First-principles data

r²SCAN gives Be₂BiI (11-20) (No. 156) (8.2 Å thick film) (remark: doubtful: it includes the strain energy of another functional's geometry) a specific surface energy of 0.15 J m-2.
r²SCAN predicts that a neutral N vacancy (site 1 of 4) in Hf8N5 (P-4m2) (26-atom cell) has an average outward displacement of the defect's nearest neighbors of 0.034 Å and a maximum host-atom displacement of 0.071 Å.
r2SCAN+rVV10 predicts that neutral interstitial Sn in alpha-SnO (32-atom supercell, O-rich conditions) (remark: doubtful: it includes the strain energy of another functional's geometry) has a formation enthalpy of 7.19 eV.
r2SCAN+D3(BJ) predicts that the (0001) surface of hexagonal diamond Sn (P63/mmc) (15.4 Å film, hydrogen-capped) has a density of states within about 0.2 eV of the Fermi energy of 0.021 states/eV per atom.
PW91 predicts that ordered Bi₂Se₁.₅S₁.₅ (No. 10) has a hole conductivity effective mass (directional harmonic mean) of 0.201 m₀.
PBEsol predicts that the (001) surface of Ta3V2C5 (Immm) (15.3 Å film) has an E_vac − E_F of 4.20 eV.
HSE06@PBE predicts that an isolated sheet of ordered InTe₀.₅Se₀.₅ (No. 8) (2-layer) (remark: doubtful) has an ionization potential of 5.52 eV.
LDA gives ZrNiSi₂ (010) (No. 31) (11.3 Å thick film) a density of states within about 0.2 eV of the Fermi energy of 0.473 states/eV per atom.
HSE06@PBE predicts that ordered WS₁.₅Se₀.₅ (No. 6) has a computed minimum vertical band gap of 2.115 eV.
PBEsol predicts that ordered Ba₀.₂₅Sr₀.₇₅SnO₂ (No. 1) has a ρ of 5.905 g/cm³, an average nearest-neighbour interatomic distance of 2.211 Å, a lattice parameter a of 5.118 Å, a unit-cell parameter b of 5.230 Å, a c of 10.55 Å and a mean bond length at the Ba site for 6-fold coordination of 2.751 Å.
PBEsol predicts that the (010) surface of Sc4AlInN6 (C2/m) (9.4 Å film) has a specific surface energy of 2.67 J m-2.
PBE gives the (111) surface of cubic Ag2O (Pn-3m) (8.3 Å film) an electron affinity χ of 4.64 eV.
PBEsol gives TeSe (No. 5) a cell volume per atom of 27.7 A^3/atom.
r²SCAN gives a neutral Sr vacancy (9-fold site) in SrSi2 (Pnma) (24-atom cell) (remark: doubtful: the moment doesn't fit the electron count, so bands are partly filled on this k-mesh) a net spin magnetic moment per cell of 1.104 μB and a largest local magnetic moment (spin contribution) of 0.070 μB.
r2SCAN+SOC predicts that Se substituting for C (next to 6 Ti) in TiVRuC (P-3m1) (1 in 8) has a density of states within about 0.4 eV of the Fermi energy of 0.670 states/eV per atom.
PBE+D3(BJ) gives Mg substituting for Li in LiInO2 (P4/nmm) (under +1.5% of biaxial strain in the (001) plane (on the ordered crystal's own axes), 12.5% Mg) a lattice parameter a of 3.374 Å, a c of 8.381 Å, a mean distance between the dopant and its 4 nearest neighbours of 1.925 Å and a volume change per atom of 1.167 %.
PET-OMat-S (machine-learned potential) gives Fe₃Co (No. 51) a heat of formation of -0.04 eV atom⁻¹.
RPBE gives ordered Na₀.₅Li₀.₅Ag₄Cl₅ (No. 2) (remark: doubtful) a hole conductivity effective mass (directional harmonic mean) of 1.387 m₀.
PBEsol gives RbCdBr3 (Pm-3m) (remark: doubtful) a hole conductivity effective mass (directional harmonic mean) of 0.455 m₀.
PBEsol predicts that GaAlO₃ (11-20) (No. 161) (9.8 Å thick film) has an average nearest-neighbour interatomic distance of 1.857 Å, a vertical distance between the film's topmost and bottommost nuclei of 9.334 Å and a minimum atomic pair distance r_min of 1.759 Å.
PBE predicts that CdZn₂S₃ (100) (No. 119) (7.9 Å thick film) has an ionization potential of 5.96 eV.
r²SCAN predicts that In3SbP2 (I-4m2) has a heat of formation of -0.27 eV atom⁻¹.
WC gives HfCoNiSi₂ (No. 12) a heat of formation of -0.78 eV atom⁻¹.
PET-MAD-S 1.6 (machine-learned potential) predicts that Ag₂AlF₅ (No. 123) (remark: doubtful: the cell is unstable against strain in DFT) has an elastic constant C11 of 81.76 GPa, an elastic constant C12 of 4.84 GPa, an elastic constant C13 of 35.86 GPa, an elastic constant C33 of 167.3 GPa and an elastic constant C44 of -3.10 GPa.
PBE predicts that Sb substituting for Te in K2MnTe2 (Ibam) (25% Sb) has a lattice parameter a of 7.441 Å, a unit-cell parameter b of 14.40 Å, a c of 6.930 Å, a mean distance between the dopant and its 2 nearest neighbours of 2.668 Å and a volume change per atom of -0.728 %.
HSE06@PBE gives Ga2Al3As2Sb3 (Cm) a computed minimum vertical band gap of 1.013 eV.
PBEsol gives the (100) surface of Mg2SnSiN4 (I-4) (4.7 Å film) an average nearest-neighbour interatomic distance of 1.898 Å, a vertical distance between the film's topmost and bottommost nuclei of 2.518 Å and a minimum atomic pair distance r_min of 1.749 Å.
rigid-ion Morse (force field) gives BaSrTiSnO₆ (No. 82) (remark: doubtful) a cell volume per atom of 13.1 A^3/atom.
PBEsol predicts that VGe₂ (0001) (No. 180) (8.8 Å thick film) has a net spin moment of 0.27 μ_B/atom.
PBE predicts that a (100)-oriented slab of CoFe (approximately 8 Å thick, with Ru on the outermost Fe sites) has an E_vac − E_F of 4.35 eV.
r²SCAN gives ilmenite LiNbO₃ a computed electronic band gap of 4.42 eV. Experiment gives LiNbO3 (R3c) an optical gap of 3.83 eV (optical absorption).
r²SCAN gives the (010) surface of Ga2AlAs3 (Imm2) (12.1 Å film) a specific surface energy of 0.70 J m-2.